Simulation summary

compound, space group, case, functional, result, lab value
ordered Ga0.5Al1.5O3, Cm, -, HSEsol, volume 9.4 Å³ per atom, -
Li2MgSnSe4, Pc, -, r²SCAN+rVV10, shear modulus 14 GPa; Young's modulus 36 GPa, -
Na5LiC6O12, P1, -, r²SCAN+rVV10, net moment 0.00 μB per atom, -
PtFeSc4CsTe2, P4/mmm, -, r²SCAN, energy of formation -0.96 eV per atom, -
Ca11ThC24, Pm, -, r²SCANh, net moment 0.00 μB per atom, -
zirconium rhenium silicide ZrReSi, P-62m, (10-11)-oriented surface, r²SCAN, surface energy 2.86 J/m², -
GdNiO3, Pnma, (11-2) surface, r²SCAN, surface energy 1.41 J/m², -
ordered Sr0.25Ca0.75CuN, P-4m2, -, r²SCAN, bulk modulus 100 GPa, -
dysprosium thulium oxide DyTm3O6, Ibca, "neutral V_O, O-rich growth conditions", r²SCAN, defect formation energy 7.20 eV, -
intermetallic Mg4NbRh4Zn, Cmmm, -, r²SCAN, density 6.94 g/cm³; energy above competing phases 28 meV/atom; cohesive energy 4.16 eV/atom; states at Fermi level 0.23 per eV per atom, -
Cs2Ag2PtTe3, P21/m, -, r²SCAN, energy of formation -0.61 eV per atom, -
scandium niobium oxide ScNb3O6, P6322, -, HSE, theoretical least direct gap 1.91 eV, -
thallium barium oxide Tl2BaO2, R-3m, -, r²SCAN+rVV10, density 8.63 g/cm³; energy above competing phases 28 meV/atom; cohesive energy 4.08 eV/atom, -
Zr5N2, C2/c, -, r²SCAN, net moment 0.00 μB per atom, -
Hf20InC16Sb8, P-3m1, (0001) surface, r²SCAN+rVV10, surface energy 0.17 J/m², -
potassium niobium tungsten sulfide KNbW6S14, P-6, -, r²SCAN+rVV10, volume 22.8 Å³ per atom, -
silicon (Si), Pbam, -, r²SCAN+rVV10, volume 20.3 Å³ per atom, "Si (Fd-3m): volume 20.02 Å³/atom (298 K, diffraction)"
Cs3ScTe3, P-1, -, r²SCAN+rVV10, density 4.18 g/cm³; cohesive energy 3.41 eV/atom, -
SiBCP, R3m, -, r²SCAN+rVV10, density 3.03 g/cm³; energy above competing phases 118 meV/atom; cohesive energy 5.89 eV/atom, -
KAsTe, R-3m, -, r²SCAN, shear modulus 7 GPa; Young's modulus 18 GPa, -
magnesium cobalt oxide Mg17Co3O20, I4/m, -, HSE, theoretical least direct gap 4.49 eV; density 4.05 g/cm³; energy above competing phases 5 meV/atom, -
Al4ScCsCTe2Se4, I-4m2, -, r²SCAN, theoretical band gap 1.12 eV, -
intermetallic FeCo2Pd3, P4/mmm, neutral V_Fe, r²SCAN, change of the net moment by a vacancy -2.3 μB, -
Os2ThSiC, Cmcm, -, SCAN, volume 15.7 Å³ per atom, -
Sc10V10C19, R-3m, -, r²SCAN, net moment 0.00 μB per atom, -
intermetallic Ca4MgNi, F-43m, "(311)-oriented surface, spin-paired calculation", r²SCAN, surface energy 0.63 J/m², -
NaGaSe2, I-42d, start: r²SCAN, G₀W₀@r²SCAN, least direct gap by G0W0 from r2SCAN 3.44 eV; excess of the least direct gap over the band gap by G0W0 from r2SCAN 0.00 eV, -
Ti4Ta7WRe3Al, Fm-3m, (210) surface, GGA-PBEsol, surface energy 2.72 J/m², -
cesium copper molybdenum telluride CsCuMoTe4, I-4, -, r²SCAN+rVV10, bulk modulus 20 GPa, -
Mg2GaAlAs2Te2, Pm, -, HSE, theoretical band gap 1.70 eV, -
Ti3AlGeSi4, I41/amd, -, r²SCAN, net moment 0.00 μB per atom, -
Cs10AgCu4Nb4SbTe20, C2, -, r²SCAN, energy of formation -0.79 eV per atom, -